Formula, Symmetry, System, Method, Remark, Result, lab value
AuFeTe2 (gold iron telluride), No. 8, -, PBEsol, -, average DOS within approximately ±0.4 eV of the Fermi level 0.911 states/eV per atom; maximum site-projected spin moment 2.731 μB, -
intermetallic MoAg, No. 51, -, rev-vdW-DF2, -, theoretical bandgap energy 0.00 eV, -
PbSiGe2, No. 115, -, LDA, doubtful, average DOS within approximately ±0.2 eV of the Fermi level 0.091 states/eV per atom, -
MoS2, -, "sheet, on the lattice of MoSe2", PBEsol, -, CBM depth below vacuum 4.79 eV, -
GaBAs2, P3m1, -, PW91, -, volume per atom 18.7 A^3/atom, -
Pb2TiSnO6 (lead titanium tin oxide), No. 107, "(001) biaxial strain, ε = +0.5%", MACE-MPA-0 (machine-learned potential), -, ΔE vs. the undeformed cell 0.443 meV atom⁻¹; mean biaxial stress (tension positive) 0.950 GPa, -
Hf2SnO6, P-3m1, -, r²SCAN, -, theoretical bandgap energy 3.26 eV, -
intermetallic Fe2PtPd3Ni2, No. 38, constrained to the Fe2CoPd3Ni2 lattice, PBEsol, -, average DOS within approximately ±0.2 eV of the Fermi level 0.836 states/eV per atom; spin polarization ratio near the Fermi energy -60.69 %; maximum site-projected spin moment 3.029 μB, -
SrYCoO4 (strontium yttrium cobalt oxide), No. 63, "Amm2 configuration, 78% heteroatomic pairs", vdW-DF-cx, -, magnetic moment per atom 0.06 μB per atom, -
IrCo2Si6 (iridium cobalt silicide), No. 164, -, SevenNet-0 (machine-learned potential), without LO-TO splitting, highest Γ-point phonon frequency 389 cm⁻¹, -
TiNb4Ru5, P4/mmm, +5.4% shear strain between [001] and [100], LDA, -, average DOS within approximately ±0.2 eV of the Fermi level 0.957 states/eV per atom; ΔE vs. the undeformed cell 9.251 meV atom⁻¹; σ_shear 3.911 GPa, -
Sb2RuFeO6, No. 25, -, PBEsol, doubtful, average DOS within approximately ±0.2 eV of the Fermi level 0.355 states/eV per atom; spin polarization ratio near the Fermi energy -56.97 %; maximum site-projected spin moment 3.458 μB, -
LaScO3 (lanthanum scandium oxide), No. 164, -, HSE06, -, theoretical minimum direct band gap 4.623 eV, LaScO3 (Pnma): band gap = 6.0 eV (onset of optical conductivity)
Li2SnMoO6 (lithium tin molybdenum oxide), No. 146, -, PBE, -, volume per atom 10.7 A^3/atom, -
CrTaC2, R-3m, spins ferromagnetic, PBE, -, theoretical bandgap energy 0.00 eV, -
ordered MoS1.5Se0.5, No. 156, -, optB88-vdW, -, elastic modulus C33 56.39 GPa; elastic modulus C44 14.02 GPa; Poisson's ratio from the Hill-averaged bulk and shear moduli 0.241, -
intermetallic MnFeNi6, No. 123, "biaxially strained by +1.6% in the (001) plane, cell otherwise fixed", PET-OMat-S (machine-learned potential), -, ΔE vs. the undeformed cell 6.723 meV atom⁻¹; mean biaxial stress (tension positive) 5.840 GPa, -
ordered Hf0.25Zr0.75S2, No. 121, -, PBE, -, theoretical minimum direct band gap 1.152 eV, -
Al2SeS, Cm, -, PBE+D3(BJ), -, ΔEf -0.78 eV/atom, -
Pb2BiVO6 (lead bismuth vanadium oxide), No. 123, pressurized to 12 GPa, rev-vdW-DF2, not the ground state, spin polarization ratio near the Fermi energy 86.21 %; maximum site-projected spin moment 1.077 μB, -
intermetallic MnRu, No. 38, constrained to the MnNi lattice, PBEsol, -, theoretical bandgap energy 0.00 eV, -
ordered Ta0.5Nb0.5Si, No. 166, pressurized to 20 GPa, PBEsol, -, theoretical bandgap energy 0.00 eV, -
Mg2Zn2S3Se, P3m1, -, PBEsol, -, theoretical minimum direct band gap 1.883 eV, -
In3BN4, Pm, -, HSE06, -, theoretical minimum direct band gap 1.164 eV, -